How well do first-principles methods describe Hg2GeO4 (Fddd)?

Volume. Calculations give 15.03 Å³/atom with PBE+D3(BJ), 14.83 Å³/atom with r2SCAN meta-GGA, 14.49 Å³/atom with r²SCAN+D3(BJ), 14.72 Å³/atom with DFT (PBEsol), 15.92 Å³/atom with PET-OMat-S (machine-learned potential), 13.79 Å³/atom with DFT-LDA, 16.38 Å³/atom with DFT (PBE), 14.33 Å³/atom with r²SCAN+rVV10, 15.75 Å³/atom with HSE06 hybrid DFT, 14.99 Å³/atom with PET-OMat-S+D3(BJ) (machine-learned potential), 14.03 Å³/atom with PET-OMAD-S+D3(BJ) (machine-learned potential), 14.83 Å³/atom with r²SCAN+U and 15.17 Å³/atom with MACE-MPA-0+D3(BJ) (machine-learned potential). Experiment gives 14.35 Å³/atom (diffraction).